Crystal; Symmetry; Functional; Remark; Result; measured
Fe2TeO6; P42/mnm; r2SCAN+U+rVV10; -; "largest atomic moment 4.01 μB; magnetisation 0.00 T; lead of parallel spins over the best other order -88 meV per magnetic atom"; ordered moment 4.19 μB (powder, for Fe, 4.2 K, neutron diffraction)
EuB2OF6; P-1; r2SCAN+U, with Eu²⁺ and U = 5 eV; -; "position of the lowest empty 4f level by r2SCAN+U 13.4 eV; position of the highest filled 4f level by r2SCAN+U 2.6 eV"; -
iodine(V) oxide (I2O5); P21; r2SCAN+D4; -; "density 5.10 g/cm³; energy above competing phases 39 meV/atom"; I2O5 (P21/c): density 4.98 g/cm³ (298 K)
W2NiBe2Si; Cmcm; DFT-r2SCAN; -; bulk modulus 262 GPa; -
thallium(III) oxychloride (TlOCl); Pmmn; DD-RSH-CAM with spin-orbit coupling; -; computed excess of the least direct gap over the band gap by DD-RSH-CAM 0.36 eV; -
Si7B6O23; R3; DFT-r2SCAN; -; energy of formation -2.79 eV/atom; -
Al2CuAsSe2; I-4m2; DFT-HSE06; -; computed band gap 1.83 eV; -
VCdLiF6; P-31c; r2SCAN+U; -; "density 4.34 g/cm³; energy above competing phases 1 meV/atom"; -
caesium tetraiodoaluminate (CsAlI4); I41/amd; DFT-HSE06; -; computed band gap 4.26 eV; -
Ca3Ag2Al7; R-3m; DFT-r2SCAN; -; "density 3.60 g/cm³; energy above competing phases -15 meV/atom; cohesive energy 3.43 eV/atom; states at Fermi level 0.38 per eV per atom"; -
MgLiNaS2; P3m1; r2SCANh; -; net moment 0.00 μB/atom; -
Ni2MgCe2; P4/mbm; DFT-r2SCAN; the magnetic order is undecided; "largest atomic moment 0.50 μB; magnetisation 0.13 T; size of the spin polarisation at Fermi level 34 %; lead of parallel spins over the best other order 4 meV per magnetic atom"; -
ZnCl2; P-31m; DFT-r2SCAN; -; "density 3.76 g/cm³; energy above competing phases 106 meV/atom; cohesive energy 2.63 eV/atom"; ZnCl2 (phase not stated): density 2.907 g/cm³ (298 K), cohesive energy 789.14 kJ/mol, or 2.7263 eV per atom (atomisation enthalpy at 298 K)
AgKTe; P63/mmc; DFT-HSE06; -; computed band gap 1.42 eV; -
BiYbO4; P2/c; DFT-r2SCAN; the magnetic order is undecided; "largest atomic moment 0.94 μB; magnetisation 0.15 T; lead of parallel spins over the best other order -3 meV per magnetic atom"; -
K2ReF6; Fm-3m; DFT-r2SCAN; -; "density 4.32 g/cm³; energy above competing phases 41 meV/atom; cohesive energy 4.35 eV/atom"; -